Calculated properties

When CuAg3In4Te8 (No. 160) is calculated with DFT-PBEsol, the density of states within about 0.4 eV of the Fermi level is 0.185 states/eV per atom and the energy of mixing from CuInTe2 and AgInTe2 in the R3m structure is 0.256 meV/atom.
When TaW3S2Se6 (No. 187) is calculated with HSE06+D3(BJ), the density of states within about 0.4 eV of the Fermi level is 0.139 states/eV per atom, the shear modulus (Hill average) is 51.15 GPa, the Young's modulus (Hill average) is 123.9 GPa, the elastic constant C11 is 230.0 GPa, the elastic constant C12 is 55.87 GPa and the elastic constant C13 is 13.65 GPa.
When Ga substituting for Al in MoSi2-type Au2Al (sublattice concentration 1/16) is calculated with DFT-HSE06, the density of states within about 0.4 eV of the Fermi level is 0.198 states/eV per atom.
When Ti2TaRu6Al3 (P-3m1) is calculated with DFT-HSE06, the density of states within about 0.4 eV of the Fermi level is 0.552 states/eV per atom.
When In substituting for Ga in AgCuGa (P-6m2) (1 in 12) is calculated with DFT-HSE06 (remark: doubtful), the density of states within about 0.4 eV of the Fermi level is 0.243 states/eV per atom.
We ran DFT-r2SCAN on Ag substituting for Au in AuCu2In (No. 119) (sublattice concentration 1/9) and found that its density of states within about 0.4 eV of the Fermi level is 0.279 states/eV per atom.
We ran DFT-r2SCAN on La2Ni2Pd4B (No. 139) and found that its density of states within about 0.4 eV of the Fermi level is 0.399 states/eV per atom.
We ran DFT-r2SCAN on a neutral Ga vacancy in Ag4GaSn (No. 12) (supercell of 24 atoms) and found that its density of states within about 0.4 eV of the Fermi level is 0.296 states/eV per atom.
When Y2Co3ZnGe4 (No. 115) is calculated with DFT-r2SCAN, the density of states within about 0.4 eV of the Fermi level is 0.571 states/eV per atom, the spin polarisation near the Fermi level is -10.78 % and the largest spin moment on one atom is 1.598 μB.
When CaIr2SiGe (No. 129) is calculated with SG4, the density of states within about 0.4 eV of the Fermi level is 0.438 states/eV per atom.
We ran DFT (LDA) on W2Co3Cu3 (No. 155) and found that its density of states within about 0.4 eV of the Fermi level is 0.645 states/eV per atom.
When a neutral Cu-on-Hf antisite defect in Hf2FePdCu2Al2 (No. 25) (supercell of 32 atoms) is calculated with DFT-PBEsol, the density of states within about 0.4 eV of the Fermi level is 0.539 states/eV per atom, the net spin moment of the cell is 0.000 μB and the largest spin moment on one atom is 1.537 μB.
When a neutral Cu vacancy in CaCu2P2 (No. 139) (supercell of 25 atoms) is calculated with DFT-HSE06, the density of states within about 0.4 eV of the Fermi level is 0.101 states/eV per atom.
We ran DFT-PBEsol on Ru substituting for Ta (site 1 of 3) in HfZr2Ta3N6 (P3m1) (1 in 12) and found that its density of states within about 0.4 eV of the Fermi level is 0.305 states/eV per atom.
When Co substituting for Ni (5-fold site) in SrNi2Ga2 (No. 67) (sublattice concentration 1/12) is calculated with vdW-DF3-opt2, the density of states within about 0.4 eV of the Fermi level is 0.630 states/eV per atom.
We ran r2SCAN+SOC on Ti2O3 (No. 71) and found that its density of states within about 0.4 eV of the Fermi level is 0.502 states/eV per atom.
When Mo substituting for vanadium in Cr3Si-type V3Ge (dopant: Mo, 16.7%) is calculated with DFT-PBEsol, the density of states within about 0.4 eV of the Fermi level is 1.099 states/eV per atom.
When Bi substituting for Sb in SrCu2AsSb (No. 129) (sublattice concentration 1/8) is calculated with vdW-DF-C09, the density of states within about 0.4 eV of the Fermi level is 0.349 states/eV per atom.
We ran DFT-r2SCAN on Ag substituting for Cu in Au2CuAlTe4 (No. 121) (sublattice concentration 1/4) and found that its density of states within about 0.4 eV of the Fermi level is 0.499 states/eV per atom.
When Pb substituting for In in Ba3Pd7In2 (No. 12) (sublattice concentration 1/6) is calculated with AM05, the density of states within about 0.4 eV of the Fermi level is 0.422 states/eV per atom.
We ran optB88-vdW on As substituting for P in LaPd4P2 (P42/mnm) (1 in 8) and found that its density of states within about 0.4 eV of the Fermi level is 0.619 states/eV per atom.
We ran DFT-r2SCAN on EuHgSnS4 (No. 40) and found that its density of states within about 0.4 eV of the Fermi level is 1.193 states/eV per atom, its spin polarisation near the Fermi level is 93.14 % and its largest spin moment on one atom is 6.877 μB.
When substitutional Al in gray antimony (Sb) (sublattice concentration 1/32) is calculated with DFT-HSE06, the density of states within about 0.4 eV of the Fermi level is 0.160 states/eV per atom.
When neutral Xe in an interstitial position in Y4Ga3Al (No. 25) (supercell of 32 atoms) is calculated with r2SCAN+rVV10, the density of states within about 0.4 eV of the Fermi level is 0.638 states/eV per atom.
When Pb substituting for Al (5-fold site) in La2Ag2Al3 (C2/m) (1 in 12) is calculated with DFT-HSE06, the density of states within about 0.4 eV of the Fermi level is 0.484 states/eV per atom.
We ran DFT-PBEsol on Sb substituting for Cu in Ba2CuO3 (No. 71) (sublattice concentration 1/5) (remark: doubtful: the average over energy may be far from the value at the Fermi level itself, and can even change the other way) and found that its density of states within about 0.4 eV of the Fermi level is 0.123 states/eV per atom.
We ran DFT-PBEsol on gamma′-TiNi3 (remark: doubtful: the average over energy may be far from the value at the Fermi level itself, and can even change the other way) and found that its density of states within about 0.4 eV of the Fermi level is 0.830 states/eV per atom.
We ran PBEsol+SOC on Sn substituting for Sb in Ti2PSb (No. 194) (sublattice concentration 1/8) and found that its density of states within about 0.4 eV of the Fermi level is 0.537 states/eV per atom.
When Mn3TeO8 (No. 12) is calculated with DFT-r2SCAN (remark: not the ground state), the density of states within about 0.4 eV of the Fermi level is 0.168 states/eV per atom, the spin polarisation near the Fermi level is 97.17 % and the largest spin moment on one atom is 3.323 μB.
When a neutral O interstitial in Ta3AlB8 (P6/mmm) (48-atom cell) is calculated with DFT-r2SCAN, the density of states within about 0.4 eV of the Fermi level is 0.220 states/eV per atom.
When L12 Ni3Fe (Pm-3m) is calculated with DFT-HSE06, the density of states within about 0.4 eV of the Fermi level is 0.257 states/eV per atom, the spin polarisation near the Fermi level is -16.26 % and the largest spin moment on one atom is 3.529 μB. When it is measured, the ordered moment is 2.97 μB (for Fe, neutron diffraction).
When a neutral Mg vacancy in MgRuCoGe (No. 216) (supercell of 32 atoms) is calculated with DFT-HSE06, the density of states within about 0.4 eV of the Fermi level is 0.337 states/eV per atom.